Calculated properties

## Rb2AsAgCl6 [Fm-3m, no. 225], at the lattice parameters of Rb2ScAgCl6
CHGNet 0.3.0 (machine-learned potential) results
lowest zone-center optical phonon frequency (negative if imaginary): 15.60 cm⁻¹

## Ga3Al2BAs6 [P3m1, no. 156]
GFN1-xTB (tight binding) results
lowest zone-center optical phonon frequency (negative if imaginary): 32.17 cm⁻¹

## La2PtSi3 [Imm2, no. 44]
HSE06 results
atomic volume: 21.6 A^3/atom

## RbNiSbF6 [P3, no. 143]
HSE06 results
total magnetic moment per atom: 0.22 μB per atom

## KTlS5 [Cm, no. 8], at the lattice parameters of RbTlS5
r2SCAN results
lowest zone-center optical phonon frequency (negative if imaginary): 39.70 cm⁻¹
one-third of the trace of the high-frequency dielectric tensor: 4.444
direction-averaged n(0): 2.108

## Cs2InBiIBr5 [P1]
r2SCAN results
remark: doubtful
transverse acoustic velocity vT in polycrystalline form: 1.113 km/s
θD from the mean sound velocity: 107.1 K

## IrCd2 [Fm-3m]
r2SCAN results
E_form: 0.25 eV per atom

## ScPtGa [P-6m2, no. 187]
PBEsol results
E_form: -1.00 eV per atom

## Nb2Pd [P4/nmm, no. 129]
r2SCAN results
atomic volume: 17.0 A^3/atom

## RbAuS [Cmcm, no. 63]
HSE06 results
calculated VBM–CBM gap: 2.84 eV

## ZnGa2SnN4 [I-42m, no. 121]
r2SCAN results
atomic volume: 12.4 A^3/atom

## ordered Sc0.5In0.5N [R-3m, no. 166], under biaxial strain of +2.4% in the (0001) plane
optB86b-vdW results
elastic strain energy: 17.27 meV per atom
mean in-plane stress σ∥ (positive = tensile): 9.350 GPa

## LaZnSi [P-6m2], +2% biaxial strain in the (0001) plane
HSE06 results
remark: without LO-TO splitting
highest Γ-point phonon frequency: 293 cm⁻¹

## alpha-BeO, under biaxial strain of -2% in the (10-10) plane
Tersoff (force field) results
elastic strain energy: 9.901 meV per atom
mean in-plane stress σ∥ (positive = tensile): -11.02 GPa

## GaNbO4 [I-4m2, no. 119]
HSE06 results
calculated minimum vertical band gap: 3.553 eV

## BaSr5Mg2Ag4 [I4/mmm, no. 139]
rev-vdW-DF2 results
electronic density of states near the Fermi level (within about 0.4 eV): 0.753 states/eV per atom

## BeHgZn2S4 [I-42m, no. 121]
B3LYP+SOC results
atomic volume: 20.3 A^3/atom

## ordered Ba0.8Sr0.2Te [I4/mmm, no. 139]
BLYP results
hole conductivity effective mass (directional harmonic mean): 0.405 m0

## AgIn [Cmcm]
HSE06 results
electronic density of states near the Fermi level (within about 0.2 eV): 0.243 states/eV per atom

## Ba2Au [Amm2, no. 38]
MS-B86bl results
E_form: -0.47 eV per atom

## GaAl4N2As3 [I-4m2, no. 119]
r2SCAN results
crystallographic density Dx: 4.243 g/cc
average distance from each atom to its closest neighbor: 2.164 angstrom
unit-cell parameter a: 3.666 angstrom
lattice parameter c: 25.07 angstrom
⟨d⟩ from the As site to its 4 NNs: 2.376 angstrom

## SnPbC2Si8 [P1, no. 1]
SevenNet-l3i5 (machine-learned potential) results
G_VRH: 24.77 GPa
Hill-averaged Young's modulus: 67.36 GPa
highest Γ-point phonon frequency of the simulation cell: 779.5 cm⁻¹
Poisson's ratio (Voigt–Reuss–Hill average): 0.360
polycrystalline longitudinal sound velocity: 5.153 km/s
transverse acoustic velocity vT in polycrystalline form: 2.413 km/s

## Li2CrOF5 [Cm, no. 8]
revPBE0 results
largest on-site spin moment: 1.066 μB

## tetragonal rutile SnO2, under biaxial strain of +0.75% in the (100) plane
r2SCAN results
atomic volume: 12.2 A^3/atom
measured: unstrained SnO2 (P42/mnm): volume = 11.92 Å³/atom (diffraction)

## IrAlO4 [Cmmm, no. 65]
PBEsol results
polycrystalline longitudinal sound velocity: 7.079 km/s
transverse acoustic velocity vT in polycrystalline form: 3.868 km/s
θD from the mean sound velocity: 599.6 K

## AgAlSe2 [P3m1, no. 156], under biaxial strain of -1.5% in the (0001) plane
PBEsol results
elastic strain energy: 3.792 meV per atom
mean in-plane stress σ∥ (positive = tensile): -1.958 GPa

## In2SeBr2Cl2 [Fmmm, no. 69]
r²SCAN+SOC results
atomic volume: 32.7 A^3/atom

## CaRu2BGe2 [P4/mmm, no. 123]
r2SCAN results
electronic density of states near the Fermi level (within about 0.2 eV): 0.331 states/eV per atom
Drude ħω_p (rms average over x, y and z): 3.769 eV
free-carrier plasma energy in the ab plane: 3.698 eV
Drude plasma frequency for light polarized along c: 3.908 eV
direction-averaged ρλ: 18.09 10⁻¹⁶ Ω m²
ρ0λ within the basal plane: 18.82 10⁻¹⁶ Ω m²

## Pd2FeAu [P4/mmm, no. 123]
PBEsol results
electronic density of states near the Fermi level (within about 0.2 eV): 0.693 states/eV per atom
spin polarization near EF: -57.29 %
G_VRH: 61.07 GPa
Hill-averaged Young's modulus: 165.4 GPa
second-order elastic constant C11: 281.9 GPa
second-order elastic constant C12: 124.9 GPa

## chalcopyrite MgSiP2 [I-42d, no. 122], +2% axial strain in the [110] direction
SevenNet-0 (machine-learned potential) results
elastic strain energy: 1.759 meV per atom
tension-positive uniaxial stress: 1.331 GPa

## Cd4S3Te [Amm2]
r2SCAN results
calculated VBM–CBM gap: 0.68 eV

## In2GaP3 [P3m1, no. 156]
MACE-MPA-0 (machine-learned potential) results
lowest zone-center optical phonon frequency (negative if imaginary): 37.25 cm⁻¹